Calculated properties

According to DFT (PBEsol), rhombohedral Ag4LiI5 [R-3m] has an average volume per atom of 27 Å3/atom.
According to AM05, orthorhombic potassium aluminate [Pna21] has a formation energy per atom of -2.6 eV/atom. In the lab, KAlO2 (Pbca) shows a formation enthalpy of -1141 kJ/mol (298 K).
At the r2SCAN meta-GGA level, CsYIn2I4Br2 [P1] (+1% uniaxial strain along [001]) (remark: doubtful: the differences between the cells may be largely numerical noise or rounding) shows a total energy per atom referenced to zero strain of 0.000 meV atom⁻¹.
At the DFT (PBEsol) level, trigonal SbNO [P32] shows an average volume per atom of 17 Å3/atom.
At the HSE06 hybrid DFT level, tetragonal In4PN2Sb [P-4m2] (remark: without LO-TO splitting) shows an ω_max(Γ) of 470 cm^-1.
At the rev-vdW-DF2 level, orthorhombic LaSi3 [Pmmn] shows a density of states N(E) averaged over approximately EF ± 0.2 eV of 0.481 states/eV per atom.
According to DFT (PBEsol), rhombohedral potassium niobate [R3m] has a theoretical smallest direct gap of 2.998 eV.
At the SevenNet-l3i5 (machine-learned potential) level, rhombohedral Mg3ZnTi2O8 [R-3m] shows a formation energy per atom of -2.7 eV/atom.
According to r2SCAN meta-GGA, trigonal LiZrSe2 [P-3m1] (+1.5% uniaxial strain along [0001]) has a lattice parameter along the a axis of 3.735 angstrom, a lattice parameter c of 6.767 angstrom, a theoretical density of 5.203 g/cc, a mean NN distance of 2.737 angstrom, a minimum first-shell distance around Li of 2.748 angstrom and a longest Li–X distance (X = first-shell neighbor) of 2.748 angstrom.
According to SCAN, tetragonal InAl2BN4 [P-42m] has an average volume per atom of 10 Å3/atom.
At the PET-MAD-S 1.6 (machine-learned potential) level, rhombohedral Zr2GeC [R-3m] shows a bulk modulus B0 of 150 GPa.
According to DFT (PBEsol), tetragonal Sc2CuO4 [P4/ncc] (remark: not the ground state; without LO-TO splitting) has an ω_max(Γ) of 621 cm^-1.
At the PET-MAD-S 1.6 (machine-learned potential) level, monoclinic Sn5GeSi3C [Cm] (at 1.5 GPa) (remark: without LO-TO splitting) shows an ω_max(Γ) of 572 cm^-1.
At the PBEsol0 level, tetragonal Cu2CdCl4 [P-42m] (on the lattice of Cu2ZnCl4) shows a theoretical electronic band gap of 3.2 eV.
At the DFT (PBEsol) level, tetragonal InNi2Si2 [I4/mmm] shows a wavenumber of the lowest-lying optical phonon at the Brillouin zone centre (negative if imaginary) of 85.97 cm^-1.
According to mBEEF, tetragonal GaAl2P2As [I-4m2] (remark: doubtful) has a CBM effective mass of 0.37 mₑ.
At the PET-OMat-S+D3(BJ) (machine-learned potential) level, cubic ceria (+0.5% biaxial strain in the (111) plane) shows a total energy per atom referenced to zero strain of 0.467 meV atom⁻¹ and a mean biaxial stress (tension positive) of 1.112 GPa.
At the SCAN level, La3AlS [Pm-3m] shows a density of states N(E) averaged over approximately EF ± 0.2 eV of 0.547 states/eV per atom.
At the HSE06 hybrid DFT level, tetragonal Ti2Si [I4/mcm] shows a formation energy per atom of -0.7 eV/atom.
At the DFT (PBEsol) level, rhombohedral TiNiSi4 [R-3m] (-0.75% uniaxial strain along [11-20]) (remark: without LO-TO splitting) shows an ω_max(Γ) of 418 cm^-1.
At the optB88-vdW level, rhombohedral zirconium ditelluride [R-3m] shows an average volume per atom of 32 Å3/atom.
At the QSGW level, tetragonal RbLiMgSe2 [I-4m2] shows a theoretical smallest direct gap of 4.921 eV.
According to PET-OMAD-S (machine-learned potential), orthorhombic Cu2SnTe3 [Imm2] (+1% biaxial strain in the (010) plane) (remark: without LO-TO splitting) has an ω_max(Γ) of 178 cm^-1.
According to r2SCAN meta-GGA, tetragonal TiGeO4 [I-4m2] (-1.2% biaxial strain in the (001) plane) (remark: doubtful) has a CBM effective mass of 1.12 mₑ.
At the r2SCAN meta-GGA level, tetragonal palladium tetrafluoride [I41md] shows a formation energy per atom of -1.4 eV/atom.
At the r2SCAN meta-GGA level, NaAgGa2S4 [I-42m] shows an average volume per atom of 22 Å3/atom.
According to AM05, ScCdInO4 [R3m] has an average volume per atom of 14 Å3/atom.
At the r2SCAN meta-GGA level, orthorhombic PNO [I212121] (+1.6% uniaxial strain along [100], other dimensions held) (remark: without LO-TO splitting) shows an ω_max(Γ) of 1290 cm^-1.
According to DFT (PBEsol), beta-TaNO [P21/c] (+1.6% biaxial strain in the (010) plane) has an average volume per atom of 11 Å3/atom. In the lab, unstrained TaNO (P21/c) shows a volume of 10.66 Å³/atom (diffraction).
At the r2SCAN meta-GGA level, hexagonal CsScTe2 [P63/mmc] shows a formation energy per atom of -1.5 eV/atom.
According to r2SCAN meta-GGA, LaTi2Si2C [P4/mmm] has a density of states N(E) averaged over approximately EF ± 0.2 eV of 0.403 states/eV per atom, an isotropic shear modulus μ (Hill approximation) of 97.22 GPa, an isotropic Young's modulus in the Voigt–Reuss–Hill (VRH) scheme of 235.1 GPa, a c11 of 287.4 GPa, a c12 of 83.12 GPa and a c13 of 61.28 GPa.
At the DFT (PBEsol) level, orthorhombic Ga3BP3Sb [Amm2] (remark: doubtful) shows a ⟨ε∞⟩ of 12.02, a lattice thermal conductivity (κxx + κyy + κzz)/3 at room temperature of 39.02 W/(m·K), an average lattice thermal conductivity of the isotopically pure crystal at room temperature of 40.64 W/(m·K) and a n∞ (orientational average) of 3.466.